HgTh2C (space group R3m, #160) by DFT (r2SCAN) → formation energy from the elements -0.41 eV per atom
Co3Ce2Ge5 (space group Ibam, #72) by DFT (r2SCAN) → Wulff shape elongation 1.13, flatness of the equilibrium crystal habit 1.028, Wulff area ratio A_{hkl}/A_total for the dominant form 35 %, weighted surface energy of the Wulff shape 1.25 J m-2, energy of formation of a 5 nm nanocrystal -0.373 eV per atom, sphericity of the Wulff shape 0.94
Au4Zr (space group I4/m, #87) by DFT (r2SCAN) → atomic volume 18.0 Å3/atom
alpha-NbO2 (space group I41/a), (100) surface by band alignment (HSE06, as a correction to r²SCAN+rVV10) → CBM energy above the H⁺/H₂ level at pH 7 (HSE06) 0.47 eV, depth of the valence band edge below the water oxidation level at pH 7 with the HSE06 hybrid functional -0.19 eV, HSE06 limiting driving force for water splitting at pH 7 on the most stable surface -0.19 eV
In4Sb3N (space group P-43m, #215) by DFT (r2SCAN) → atomic volume 29.2 Å3/atom
Ba3W2O9 (space group R-3c) by G0W0 from r²SCAN, before the exciton → theoretical G0W0 band gap without excitonic effects 5.64 eV
InIBr (space group C2, #5) by r²SCAN+rVV10 → net magnetization 0.00 μB/atom
AlHgI4 (space group P-1, #2) by r²SCAN+rVV10 → B_0 12 GPa
Al2GaAg8 (space group P21/m, #11), (10-2) face by DFT (r2SCAN) → specific surface energy 0.94 J m-2
perovskite SnCdO3 by the study of doping limits (r²SCAN, against HSE06's band edges) → E_pin(p-type) − E_VBM 1.67 eV, n-type Fermi-level limit below E_C -1.39 eV
NbRe (space group Cmmm) by DFT (PBEsol) → atomic volume 15.8 Å3/atom
CuBSeS (space group I212121, #24) by DFT (r2SCAN) → formation energy from the elements -0.31 eV per atom
Zr3Mn2Ni4 (space group P-1), (011) surface by DFT (r2SCAN) → specific surface energy 2.09 J m-2
Dy2CdS4 (space group Fd-3m) by r²SCAN+rVV10 → density ρ 5.36 g/cm3, formation energy with respect to competing phases 16 meV/atom; vs lab value: density = 5.22 g/cm³ (spinel, directly measured)
In3AsO7 (space group C2221, #20), (011) face by DFT (r2SCAN) → E_vac − E_VBM 6.86 eV
Ag2MgSnTe4 (space group I-4) by r²SCAN+rVV10 → density ρ 5.46 g/cm3, formation energy with respect to competing phases 35 meV/atom, cohesive energy (E_coh) 3.05 eV per atom
HgZn4TeSe4 (space group Imm2) by DFT (r2SCAN) → high-frequency dielectric constant ε_∞ (r2SCAN) 7.69
Ba2LaPaO6 (space group Fm-3m) by hybrid DFT (HSE06) → theoretical E_g 5.02 eV
Zn3Pd4Y2 (space group Cmce, #64), (011) face by DFT (r2SCAN) → specific surface energy 1.37 J m-2
Ag2CdSiSe3S (space group Cm), Co on Si's site by r²SCAN+rVV10, against HSE06's band edges → donor CTL below the CB minimum 1.48 eV, energy of the defect's acceptor level (E_VBM = 0) 0.55 eV, trap depth of the deepest defect level, relative to the nearest band edge 0.55 eV, defect emission peak energy 0.86 eV, classical capture barrier 1.72 eV
greenockite (CdS) by hybrid DFT (HSE06) → theoretical E_g 2.20 eV; vs lab value: band gap = 2.5 eV
HfS3 (space group P21/m, #11) by DD-RSH-CAM with spin-orbit coupling → theoretical energy by which the lowest direct gap exceeds the band gap with the DD-RSH-CAM functional 0.04 eV
clinopyroxene ZnSiO3, technetium substituting for silicon (TcSi) by the study of a defect (r²SCAN, against HSE06's band edges) → E_f(defect) at E_F = (E_V + E_C)/2 for the most favorable chemical potentials 1.93 eV
NaTbO2 (space group I41/amd) by DFT (r2SCAN) → formation energy from the elements -3.05 eV per atom
CrB-type VB, (111) face by DFT (r2SCAN) → specific surface energy 3.50 J m-2
H-LaBO3 (space group P21/m, #11), (11-1) face by DFT (r2SCAN) → E_vac − E_VBM 6.07 eV
Bi4As2Te3 (space group P-3m1) by HSE06+D3 → formation energy from the elements -0.14 eV per atom
Ti3Y2O9 (space group Pnma, #62) by an optimally tuned hybrid (PBE-based, with a spin-orbit correction) → min. direct gap minus E_g (optimally tuned hybrid DFT) 0.03 eV
Ni2SiO4 (space group Pnma, #62), (100) face by PET-MAD, on structures that it relaxed and DFT didn't (remark: on (100), next to Ni) → E_a(CH4(g) dissociative adsorption, MLIP//MLIP) 0.653 eV, CH4 dissociation barrier from the adsorbed state, with energies and relaxed structures from a machine-learned interatomic potential 0.92 eV, E_TS for CH4 dissociation (relaxed and evaluated with an ML potential) 0.65 eV, CH4 dissociation final-state energy E_FS (adjacent fragments, ML potential energies and geometries) 0.56 eV
orthorhombic VCaO3, bands: r2scan, kelvin: 600 by r²SCAN+DMFT on the frontier bands at 600 K, paramagnetic → E_g from paramagnetic frontier-band DMFT 0.0 eV
BiNi2Sr5 (space group I4/mcm, #140) by DFT (r2SCAN) → atomic volume 33.2 Å3/atom
Bi2SrO4 (space group C2/m, #12), lead substituting for bismuth (PbBi) by the study of a defect (r²SCAN+rVV10, along one configuration coordinate) → defect Huang-Rhys factor S 17.5, room-temperature linewidth of the acceptor emission band 0.497 eV